compound, space group, theory, result, experiment
La3AuC, "C2/m, No. 12", r²SCAN, "B/G 2.70; longitudinal wave speed cL 3.10 km s⁻¹; shear wave velocity 1.54 km s⁻¹; vm 1.73 km s⁻¹; Debye temperature (ΘD) 171 K; κph,min 0.38 W/(m K)", -
HoWC2, "Pnma, No. 62", r²SCAN, interband imaginary permittivity ε″ at 0.5 eV 53; interband imaginary permittivity ε″ at 0.75 eV 38; interband imaginary permittivity ε″ at 1 eV 23; interband imaginary permittivity ε″ at 1.25 eV 13; interband imaginary permittivity ε″ at 1.5 eV 12; interband imaginary permittivity ε″ at 2 eV 19, -
Hf4IrPd, "P4/mcc, No. 124", r²SCAN, DOS(EF) 0.95 per eV per atom, -
Ca2AlVO6, "C2/m, No. 12", r²SCAN, electron effective mass along [010] 1.2 m_e; me* along c 1.4 m_e; effective electron mass along a* 3.5 m_e, -
Sr2MgMoO6, "C2/m, No. 12", HSE, calculated band gap Eg 3.54 eV, "Sr2MgMoO6 (I4/m): band gap = 2.7 eV (powder, diffuse reflectance)"
Pb2VOF6, "C2/c, No. 15", r²SCAN+U, hole eff. mass (9° from bc-plane normal) 8.9 m_e; mh* (9° from c) 24 m_e, -
BiSn5Se6, C2/m, r²SCAN+rVV10, mean atomic volume 27.0 Å³ per atom, -
Al2GeS4, "Cccm, No. 66", r²SCAN, mean atomic volume 20.9 Å³ per atom, -
PuZn2, "Fd-3m, No. 227", r²SCAN, ε′(633 nm) -13; Im(ε) at 633 nm 22, -
K2Ag2GeS4, Fddd, r²SCAN, elastic shear modulus 11.5 GPa; modulus of elasticity 29.8 GPa; Poisson's ratio 0.30; mass density 3.66 g/cm³; hydrostatic bulk modulus 24.1 GPa; universal elastic anisotropy index 0.71, -
Na3MoO3N, "Pmn2_1, No. 31", r²SCAN, Vzz at the Mo nucleus 1.89 ×10²¹ V/m²; asymmetry parameter of the electric field gradient at Mo 0.00; Mo quadrupolar coupling magnitude 1.01 MHz; highest-frequency Mo NQR line 0.302 MHz; Vzz at the N nucleus -2.19 ×10²¹ V/m²; asymmetry parameter of the electric field gradient at N 0.18, -
CaMgGa2Al2, P-3m1, r²SCAN, mean atoms-in-molecules (AIM) charge on Ca 1.33 e; mean atoms-in-molecules (AIM) charge on Mg 1.52 e; mean atoms-in-molecules (AIM) charge on Ga -1.86 e; mean atoms-in-molecules (AIM) charge on Al 0.43 e, -
RbMoO3(IO3), Pna21, r²SCAN, effective mass of holes in the a direction 3.0 m_e; c-axis hole effective mass 5.0 m_e; hole effective mass along [010] 8.2 m_e, -
Rb3Ag2SnCl9, "P-3m1, No. 164", r²SCAN+rVV10, electron occupation of the 4p subshell per rubidium atom 6.0; occupied Rb 4p band center relative to the Fermi level -10.43 eV; electron occupation of the 4d subshell per silver atom 9.8; occupied Ag 4d band center relative to the Fermi level -2.66 eV; electron occupation of the 5s subshell per tin atom 1.1; occupied Sn 5s band center relative to the Fermi level -9.37 eV, -
In2TeO6, P42/mnm, r²SCAN, density-of-states mass of conduction electrons 0.23 m_e; Nc at 300 K 2.8e+18 cm^-3; CB1–CB2 separation 2.40 eV; hole mass 2.1 m_e; hole density-of-states effective mass 1.9 m_e; valence-band effective DOS at 300 K 6.7e+19 cm^-3, -
V4WRh5, "Pmmm, No. 47", r²SCAN, B0 243 GPa, -
NH4Ga(NH3)F4, "C2/m, No. 12", r²SCAN+rVV10, hole effective mass along [010] 1.6 m_e; effective hole mass along a direction 2° from the a axis 7.9 m_e, -
Y8PtIn2, C2/m, r²SCAN, B0 54 GPa, -
La2Ir7, P63/mmc, r²SCAN, mean atomic volume 18.3 Å³ per atom, -
Li3CaCuN2, "Imma, No. 74", r²SCAN, average Bader volume of Li 3.4 Å^3; average Bader volume of Ca 13.9 Å^3; average Bader volume of Cu 19.2 Å^3; average Bader volume of N 22.8 Å^3, -
Mn2CuSb3, "P-4m2, No. 115", r²SCAN, formation energy per atom 0.01 eV per atom, -
UOs3B2, P6/mmm, r²SCAN, mean atomic volume 13.2 Å³ per atom, volume = 13.10 Å³/atom (diffraction)
Na3Bi2NpTe6, C2/m, r²SCAN+rVV10, energy offset ΔE to the next same-spin valence band 0.04 eV, -
pyrochlore Y2Mn2O7, -, r²SCAN+U, "electron occupation of the 4d subshell per yttrium atom 1.1; yttrium 4d band centre (filled states only, valence band top at zero) -2.88 eV; electron occupation of the 3d subshell per manganese atom 4.7; manganese 3d band centre (filled states only, valence band top at zero) -3.59 eV; electron occupation of the 2p subshell per oxygen atom 4.9; oxygen 2p band centre (filled states only, valence band top at zero) -2.32 eV", -